Calculated properties

Compound & Space group & System & Functional & Remark & Result & lab value \\
\hline
AlInSb$_2$ & P3m1, no. 156 & +1.2% biaxial strain parallel to (0001) & GGA-PBE & - & cell parameter a 4.586 Å; lattice constant c 7.427 Å; mass per unit volume 4.730 g cm⁻³; average nearest-neighbor distance ⟨d$_{NN}$⟩ 2.756 Å; minimum first-shell coordination distance d$_{min}$ of Al 2.707 Å; distance from aluminum to the furthest atom in its first coordination sphere 2.771 Å & - \\
AgO$_4$PRb$_2$ & P2$_1$/m, no. 11 & at a pressure of 6 GPa & GGA-PBE & - & calculated minimum direct band gap 2.617 eV & - \\
GeO$_8$Sn$_3$ & Cmmm, no. 65 & - & rev-vdW-DF2 & - & electron band mass 0.13 m_0 & - \\
As$_4$Li$_4$NiPd & C2/m, no. 12 & +1% biaxial strain parallel to (001) & GGA-PBEsol & - & volume 17 Å^3/atom & - \\
Ge$_3$Hf$_2$N$_8$Zr & P1, no. 1 & - & MACE-MPA-0 (machine-learned potential) & without LO-TO splitting & highest phonon wavenumber at q = 0 (without LO–TO splitting) 706 cm-1 & - \\
AsPSe$_2$Te & - & freestanding sheet, +1.5% in-plane uniaxial strain perpendicular to the shortest lattice vector & GGA-PBE & - & lateral strain ε$_{lat}$ (in-plane) -0.196 % & - \\
GeSi$_5$W$_3$ & Fmm2, no. 42 & at a pressure of 8 GPa & r²SCAN & - & cell parameter a 4.519 Å; b-axis lattice constant 13.55 Å; lattice constant c 7.789 Å; mass per unit volume 10.64 g cm⁻³; average nearest-neighbor distance ⟨d$_{NN}$⟩ 2.570 Å; minimum first-shell coordination distance d$_{min}$ of Si 2.556 Å & - \\
TiAgTeSe & R3m & at 8 GPa & LDA & - & density of states within about 0.2 eV of the Fermi energy 0.668 states/eV per atom; avg. Fermi velocity v$_F$ 3.648 10⁵ m/s & - \\
InSbSe$_2$Te & - & freestanding sheet, with the lattice vectors of BiSbSe$_2$Te & HSE & - & calculated minimum direct band gap 1.596 eV & - \\
dhcp Al & P63/mmc & +2% biaxial strain in the (0001) plane & r²SCAN & - & volume 16 Å^3/atom & unstrained Al (Fm-3m): volume 16.41 Å³/atom (diffraction) \\
CO$_6$Si$_2$ & C2, no. 5 & - & HSE06@PBE & - & calculated electronic band gap 7.9 eV & - \\
NiRuSi$_2$ & P4/mmm, no. 123 & at a pressure of 6 GPa & GGA-PBEsol & - & cell parameter a 2.884 Å; lattice constant c 5.473 Å; mass per unit volume 7.879 g cm⁻³; average nearest-neighbor distance ⟨d$_{NN}$⟩ 2.433 Å; minimum first-shell coordination distance d$_{min}$ of Si 2.410 Å; distance from silicon to the furthest atom in its first coordination sphere 2.905 Å & - \\